Calculated properties

formula, space group, case, method, remark, result, experimental value
CSe2, P63/mmc, -, r2SCAN+rVV10, -, ρ_calc 5.694 g/cm³; nearest-neighbor distance averaged over all atoms 2.302 Å; lattice constant a 3.008 Å; cell parameter along the c axis 12.65 Å; minimum nearest-neighbour distance for C 2.302 Å, -
MgTl₂HfTe₄, P4/nbm, -, GGA-PBEsol, doubtful, directional harmonic mean hole mass ⟨1/mh*⟩⁻¹ 0.546 m_0, -
ordered LaTa₀.₅Nb₀.₅O₄, P2, shear strain of +1.5% between the [100] and [010] directions, HSE, -, nearest-neighbor distance averaged over all atoms 1.993 Å; d_min(Nb–first shell) 1.839 Å; longest Nb–neighbour distance in the first coordination sphere 2.259 Å, -
CuO₂F, C222₁, -, LDA, -, volume 9.6 Å3/atom, -
B2 VRu, -, P = 8 GPa, r²SCAN, -, volume 13.0 Å3/atom, VRu (Pm-3m) at ambient pressure: volume = 13.37 Å³/atom (diffraction)
ordered Ba₃Mg₀.₅Hg₀.₅, I4/mmm, -, vdW-DF-C09, -, calculated band gap 0.00 eV, -
CsRbOsO₄, I4̄, -, MACE-MPA-0 (machine-learned potential), -, volume 27.8 Å3/atom, -
CsPo, Pbam, -, GGA-PBEsol, -, volume 44.7 Å3/atom, -